Calculated properties

formula, space group, system, lab value, functional, remark, result
Bi2Sb4Te9, "P-3m1, No. 164", "biaxial ε∥ = -4.5%, (0001) plane", -, hybrid DFT (HSE06), -, calculated VBM–CBM gap 0.25 eV
TiIrO4, "P2_1/c, No. 14", "-1.5% [001] uniaxial strain, lateral dimensions fixed", -, DFT (PBEsol), -, N(E) within ~0.4 eV of EF 0.373 states/eV per atom; strain energy 2.980 meV/atom; uniaxial normal stress (compression negative) -5.747 GPa
face-centered cubic Ru, -, -, -, AM05, -, N(E) within ~0.2 eV of EF 1.042 states/eV per atom; mean magnitude of the group velocity on the Fermi surface 6.946 10⁵ m/s
ZrSnSe4, "P-3m1, No. 164", -, -, PBE+D3(BJ), doubtful: the gap is so narrow that the bands may be inverted, direction-averaged hole mass mh (harmonic mean) 0.448 m₀
La3TiAl2O9, "Cmmm, No. 65", "under biaxial strain of +1.6% in the (001) plane, other dimensions fixed", -, DFT (r2SCAN), -, mean nearest-neighbor separation 2.062 Å; minimum first-shell distance around Ti 1.932 Å; largest Ti–ligand distance in the first coordination shell 2.024 Å
AlB5N6, P-6m2, -, -, PET-OMat-S (machine-learned potential), doubtful: it includes the strain energy of another functional's geometry, formation energy -0.77 eV/atom
ordered PbZr0.5Ti0.5O3, "Amm2, No. 38", "biaxial ε∥ = -2.25%, (001) plane", -, DFT (PBE), doubtful, c 9.707 Å
rock salt RbF, "Fm-3m, No. 225", -, "shear modulus = 13 GPa (rocksalt), Young's modulus = 33.35 GPa (NaCl structure, polycrystal, 298 K, Voigt-Reuss-Hill average of single-crystal constants, from single-crystal elastic constants), C11 = 55.3 GPa (295 K), C12 = 12.55 GPa (NaCl structure, single crystal, adiabatic, extrapolated to 0 K), C44 = 9.25 GPa (NaCl structure, single crystal, 298 K, adiabatic, ultrasonic), Poisson's ratio = 0.299 (NaCl structure, polycrystal, 298 K, Voigt-Reuss-Hill average of single-crystal constants, from single-crystal elastic constants)", MACE-MPA-0 (machine-learned potential), -, VRH shear modulus G 12.81 GPa; Hill-averaged Young's modulus 32.44 GPa; elastic tensor component C11 49.12 GPa; elastic tensor component C12 10.17 GPa; elastic tensor component C44 9.62 GPa; ν_VRH 0.267
Cu2InGaO4, C2/m, at 5 GPa, -, DFT (r2SCAN), -, mean atomic volume 11.9 Å³/atom
Ti3AlGe, "Pm-3m, No. 221", -, -, PET-MAD-S 1.6 (machine-learned potential), -, mean atomic volume 20.2 Å³/atom
MnGeS2, "C2/m, No. 12", "biaxial ε∥ = -1.5%, (001) plane", -, DFT (PBE), -, mean atomic volume 18.3 Å³/atom
Al6Se7, P21/m, -, -, DFT (r2SCAN), -, formation energy -0.73 eV/atom
Pd7Ga3, C2/m, -3% biaxial strain in the (001) plane, -, DFT (r2SCAN), -, strain energy 20.05 meV/atom; average in-plane stress (tensile positive) -7.261 GPa
B27 TiSi, -, "under biaxial strain of +3% in the (100) plane, other dimensions fixed", -, DFT (PBEsol), -, N(E) within ~0.2 eV of EF 0.329 states/eV per atom; strain energy 28.20 meV/atom; average in-plane stress (tensile positive) 10.02 GPa
YLuSe2F2, R-3m, +1.6% biaxial strain in the (0001) plane, -, DFT (PBEsol), -, mean atomic volume 20.6 Å³/atom
Ga2AlAs3, I-4m2, -, -, revPBE, -, calculated VBM–CBM gap 0.57 eV
NbW3S8, "Cmcm, No. 63", -, -, r2SCAN+SOC, doubtful: it includes the strain energy of another functional's geometry, formation energy -0.97 eV/atom
Cs2PbO3, Cmc21, at 2 GPa, -, DFT (PBEsol), -, mean atomic volume 21.2 Å³/atom
ordered Ga0.625Al0.375Se, "P3m1, No. 156", "biaxial ε∥ = +2%, (0001) plane", -, r2SCAN+rVV10, -, direction-averaged hole mass mh (harmonic mean) 0.370 m₀
zinc blende BN, -, "biaxial ε∥ = +1%, (001) plane", "unstrained BN (cubic, F-43m): band gap = 6.0 eV", DFT-LDA, -, calculated VBM–CBM gap 4.13 eV
NbTi3Si3Ge, "Pm, No. 6", -, -, DFT (PBEsol), without LO-TO splitting, ω_max(Γ) 398 1/cm
ScBiO2Se, I4mm, -, -, DFT (PBEsol), -, effective mass of electrons 0.33 m₀
AgCuIn, "I4mm, No. 107", -, -, DFT (PBE), -, formation energy 0.05 eV/atom
monoclinic HfO2, P21/c, -, "formation enthalpy = -1145 kJ/mol (298 K, Barin thermochemical tables)", DFT (r2SCAN), -, formation energy -3.93 eV/atom
LiLaBi2, "P4/nmm, No. 129", +0.75% [110] uniaxial strain, -, DFT (PBEsol), doubtful, N(E) within ~0.2 eV of EF 0.316 states/eV per atom; strain energy 0.136 meV/atom
In2Ga3AlAs6, "Cm, No. 8", -2% [100] uniaxial strain, -, DFT (PBEsol), -, largest As–ligand distance in the first coordination shell 2.604 Å; mean transverse normal strain 0.475 %
ordered Hf0.5Zr0.5S2, "I-4m2, No. 119", -, -, SevenNet-0+D3(BJ) (machine-learned potential), -, VRH shear modulus G 31.39 GPa; Hill-averaged Young's modulus 78.87 GPa; elastic tensor component C11 201.5 GPa; elastic tensor component C12 30.87 GPa; elastic tensor component C13 18.82 GPa; elastic tensor component C33 49.63 GPa
KAg2PS4, I-42m, at 4 GPa, -, DFT (PBEsol), -, effective mass of electrons 0.23 m₀
Ti2PdZn, P4/mmm, -1% biaxial strain in the (001) plane, -, DFT (PBEsol), without LO-TO splitting, ω_max(Γ) 255 1/cm
Heusler TiCo2Sn, Fm-3m, -1% uniaxial strain along [110], "unstrained TiCo2Sn (Heusler, L2_1, Fm-3m): saturation moment per atom = 0.472 μB", DFT (PBEsol), -, net magnetization 0.50 μB per atom
delta2-MoN, -, -1.5% [1-100] uniaxial strain, -, DFT (PBE), -, N(E) within ~0.2 eV of EF 0.478 states/eV per atom; mean magnitude of the group velocity on the Fermi surface 6.843 10⁵ m/s; strain energy 3.493 meV/atom; uniaxial normal stress (compression negative) -7.281 GPa
ordered Mg0.5Zn0.5O, "R-3m, No. 166", -1% [0001] uniaxial strain, -, DFT (r2SCAN), -, strain energy 0.892 meV/atom; uniaxial normal stress (compression negative) -2.988 GPa